First-principles data

| crystal | symmetry | system | theory | remark | result | measured |
|---|---|---|---|---|---|---|
| CH6F6N3Sb | R-3m | - | r2SCAN+D4 | - | calculated Eg^dir 3.680 eV | - |
| tetragonal ordered Nb0.375Ta0.625 | #123 | - | DFT (r2SCAN) | - | atomic volume 18.0 Å³ per atom | - |
| rhombohedral CuCN | #160 | - | MACE-MPA-0+D3(BJ) (machine-learned potential) | - | elastic tensor component C11 13.72 GPa; elastic tensor component C12 9.33 GPa; elastic tensor component C13 5.46 GPa; elastic tensor component C33 536.4 GPa; elastic tensor component C44 -4.60 GPa | - |
| monoclinic CCl3F3Si | #12 | under 6 GPa | HSE12 | - | calculated Eg^dir 8.083 eV | - |
| rhombohedral CsHgN3O6 | #146 | -4.5% (0001) biaxial strain | hybrid DFT (HSE06) | doubtful: two programs disagree under PBEsol | calculated VBM–CBM gap 2.71 eV | - |
| rhombohedral Si7Ge2Sn5 | #160 | under 3 GPa | hybrid DFT (HSE06) | - | calculated Eg^dir 0.509 eV | - |
| orthorhombic YAg3Al2 | #65 | - | PET-OMat-S (machine-learned potential) | - | formation enthalpy -0.32 eV atom⁻¹ | - |
| monoclinic PbHg2SeTe2 | #8 | - | OFR2 | doubtful: it includes the strain energy of another functional's geometry | formation enthalpy -0.18 eV atom⁻¹ | - |
| Pb2Si3O8 | C2/m | - | vdW-DF | doubtful: it includes the strain energy of another functional's geometry | formation enthalpy -2.10 eV atom⁻¹ | - |
| rhombohedral CdSiBr6 | #148 | - | PET-MAD-S 1.6 (machine-learned potential) | without LO-TO splitting | highest phonon wavenumber at q = 0 (without LO–TO splitting) 296 cm⁻¹ | - |
| cubic VFeCoGa | #216 | under uniaxial strain of +1.6% in the [001] direction | SevenNet-l3i5 (machine-learned potential) | - | atomic volume 11.9 Å³ per atom | - |
| tetragonal Ti3Cu4 | #139 | - | LDA (VWN) | doubtful: the smearing may have much effect on the result | maximum local spin moment 0.000 μB | ordered moment 0.17 μB (single crystal, for Ti, 5 K, single-crystal neutron diffraction) |
| trigonal TiVCSi | #164 | under uniaxial strain of -1.6% in the [0001] direction | HSE12s | - | atomic volume 11.6 Å³ per atom | - |
| tetragonal ordered HgS0.8Te0.2 | #82 | - | MACE-MPA-0 (machine-learned potential) | - | bulk modulus K 41 GPa | - |
| thortveitite-type Sc2Ge2O7 | #12 | under 9 GPa | DFT (PBEsol) | - | photon energy at which the absorption coefficient reaches 10 μm⁻¹ 5.069 eV; optical reflectance for 589 nm light 11.63 %; refractive index at 589 nm 2.035; 589 nm extinction coefficient 0.000; refractive index at 193 nm 2.607; 193 nm extinction coefficient 0.931 | Sc2Ge2O7 (C2/m) at ambient pressure: refractive index 1.847 |
| CoAu5 | Cmmm | - | DFT (LDA) | not the ground state | electronic density of states near the Fermi level (within about 0.2 eV) 1.175 states/eV per atom; spin polarisation near the Fermi level -74.55 %; maximum local spin moment 1.643 μB | - |